First-principles data

DD-RSH-CAM run on beta-CdUO4, neutral native O interstitial, 24-atom simulation cell finished: theoretical widest DOS gap near the Fermi level EF = 4.869 eV, theoretical energy of the lowest unoccupied state relative to the highest occupied state = 4.869 eV
DFT-HSE06 run on scandium indium gallium nitride Sc2In3Ga3N8 (Cm, no. 8) finished: theoretical widest DOS gap near the Fermi level EF = 2.214 eV, theoretical energy of the lowest unoccupied state relative to the highest occupied state = 2.214 eV
AM05 run on Ga2Cd3GeO8 (Cm, no. 8), neutral vacant Cd site (site 2 of 3), 28-atom simulation cell finished: theoretical widest DOS gap near the Fermi level EF = 0.511 eV, theoretical energy of the lowest unoccupied state relative to the highest occupied state = 0.016 eV
DFT-PBEsol run on In3Ga2Al3P8 (Cm), Cd substituting for In (site 2 of 3), 1 in 6 (remark: doubtful: it relaxed to a cell whose proportions differ from the given one's by over 8%) finished: theoretical widest DOS gap near the Fermi level EF = 1.064 eV, theoretical energy of the lowest unoccupied state relative to the highest occupied state = 0.000 eV
r2SCAN+D4 run on CdZnSSe (Pm) finished: theoretical widest DOS gap near the Fermi level EF = 1.342 eV, theoretical energy of the lowest unoccupied state relative to the highest occupied state = 1.342 eV [experimental value: Cd0.5Zn0.5S0.5Se0.5 (wurtzite, P63mc): band gap = 2.43 eV (film, 300 K, optical transmission)]
PBEsol+D3 run on strontium magnesium nitride SrMg2N2 (P4mm, no. 99), neutral interstitial Li atom, 30-atom simulation cell finished: theoretical widest DOS gap near the Fermi level EF = 0.938 eV, theoretical energy of the lowest unoccupied state relative to the highest occupied state = 0.000 eV
DFT-r2SCAN run on YMg7C8N16 (C2/m), middle pair finished: theoretical widest DOS gap near the Fermi level EF = 1.873 eV, theoretical energy of the lowest unoccupied state relative to the highest occupied state = 1.821 eV
DFT-PBEsol run on karrooite (magnesium dititanate) (Cmcm, no. 63), Cu substituting for Ti, 12.5% Cu-doped finished: theoretical widest DOS gap near the Fermi level EF = 1.870 eV, theoretical energy of the lowest unoccupied state relative to the highest occupied state = 0.162 eV [experimental value: undoped MgTi2O5 (Cmcm): band gap = 3.6 eV (298 K)]
DFT-HSE06 run on lithium palladium iodide Li2PdI6, Na substituting for Li in a sheet, 1 out of 8 finished: theoretical widest DOS gap near the Fermi level EF = 1.483 eV, theoretical energy of the lowest unoccupied state relative to the highest occupied state = 1.483 eV
HISS run on rhombohedral double perovskite TaBiBa2O6, Ir substituting for Bi, 1 out of 4 finished: theoretical widest DOS gap near the Fermi level EF = 3.483 eV, theoretical energy of the lowest unoccupied state relative to the highest occupied state = 3.483 eV [experimental value: TaBiBa2O6 (R-3): band gap = 3.2 eV (film, 40 nm, optical absorption)]
DFT-HSE06 run on sodium nickel oxide Na2NiO2 (Cmc21, no. 36) finished: theoretical widest DOS gap near the Fermi level EF = 3.822 eV, theoretical energy of the lowest unoccupied state relative to the highest occupied state = 3.822 eV
DFT-HSE06 run on Cd5Hg2ZnS8 (P1) finished: theoretical widest DOS gap near the Fermi level EF = 1.745 eV, theoretical energy of the lowest unoccupied state relative to the highest occupied state = 1.745 eV
DFT-HSE06 run on Ag3TeSe3Br (R3m, no. 160), Sb substituting for Se, 1 out of 12 finished: theoretical widest DOS gap near the Fermi level EF = 1.058 eV, theoretical energy of the lowest unoccupied state relative to the highest occupied state = 1.058 eV, total spin magnetic moment of the cell = 1 μ_B, max. atomic spin moment ms = 0.348 μ_B
DFT-HSE06 run on scandium sesquisulfide (Sc2S3) (Fddd, no. 70), Pt substituting for Sc (site 1 of 2), 1 out of 16 finished: theoretical widest DOS gap near the Fermi level EF = 0.924 eV, theoretical energy of the lowest unoccupied state relative to the highest occupied state = 0.924 eV, total spin magnetic moment of the cell = 1 μ_B, max. atomic spin moment ms = 0.449 μ_B [experimental value: undoped Sc2S3 (Fddd): band gap = 2.8 eV]
DFT-HSE06 run on YCd2BiO6 (R3), neutral H interstitial, 30-atom cell finished: theoretical widest DOS gap near the Fermi level EF = 1.520 eV, theoretical energy of the lowest unoccupied state relative to the highest occupied state = 0.665 eV, total spin magnetic moment of the cell = 1 μ_B, max. atomic spin moment ms = 0.192 μ_B
M05-2X run on KICl2 (R-3m), neutral I interstitial, 28-atom cell finished: theoretical widest DOS gap near the Fermi level EF = 4.483 eV, theoretical energy of the lowest unoccupied state relative to the highest occupied state = 4.483 eV, total spin magnetic moment of the cell = 1 μ_B, max. atomic spin moment ms = 0.542 μ_B
DFT-HSE06 run on rhombohedral silver fulminate (AgNCO), P substituting for C, 1 out of 6 (remark: doubtful: a missing or small moment may come from starting with too little spin, or none) finished: theoretical widest DOS gap near the Fermi level EF = 1.426 eV, theoretical energy of the lowest unoccupied state relative to the highest occupied state = 0.000 eV, total spin magnetic moment of the cell = 0.000 μ_B, max. atomic spin moment ms = 0.000 μ_B
HISS run on bismuth niobium oxide Bi3NbO7 (C2221, no. 20), neutral vacant O site (site 3 of 5), 44-atom simulation cell (remark: doubtful) finished: theoretical widest DOS gap near the Fermi level EF = 1.571 eV
HISS run on silver aluminium telluride (AgAlTe2) (I-42d, no. 122) finished: theoretical widest DOS gap near the Fermi level EF = 2.554 eV, theoretical energy of the lowest unoccupied state relative to the highest occupied state = 2.554 eV [experimental value: band gap = 2.27 eV (300 K, room-temperature measurement quoted from Tell et al.)]
DFT-HSE06 run on perovskite GaYO3 (Pnma, no. 62) finished: theoretical widest DOS gap near the Fermi level EF = 5.819 eV, theoretical energy of the lowest unoccupied state relative to the highest occupied state = 5.819 eV
DFT-HSE06 run on CdIn2O4 (I41/amd), Mo substituting for Cd, 1 in 4 (remark: doubtful: the moment doesn't fit the electron count, so bands are partly filled on this k-mesh) finished: theoretical widest DOS gap near the Fermi level EF = 1.872 eV, theoretical energy of the lowest unoccupied state relative to the highest occupied state = 0.000 eV, total spin magnetic moment of the cell = 2.25 μ_B, max. atomic spin moment ms = 1.766 μ_B
DFT-HSE06 run on Cu2GeSe3 (Cmc21), I substituting for Se (next to 3 Cu and 1 Ge), 1 in 18 finished: theoretical widest DOS gap near the Fermi level EF = 0.244 eV, theoretical energy of the lowest unoccupied state relative to the highest occupied state = 0.000 eV [experimental value: undoped Cu2GeSe3 (Imm2): band gap = 0.78 eV]
GW (G0W0 from r2SCAN) run on MgC2 (P42/mnm), Hf substituting for Mg, 1 in 16 finished: theoretical widest DOS gap near the Fermi level EF = 2.653 eV, theoretical energy of the lowest unoccupied state relative to the highest occupied state = 1.054 eV
DFT (LDA) run on calcium zinc nitride Ca2ZnN2 (I4/mmm, no. 139), Ga substituting for Zn, 1 out of 5 finished: theoretical widest DOS gap near the Fermi level EF = 0.620 eV, theoretical energy of the lowest unoccupied state relative to the highest occupied state = 0.000 eV [experimental value: undoped Ca2ZnN2 (crystalline Ca2ZnN2, I4/mmm): band gap = 1.6 eV (powder)]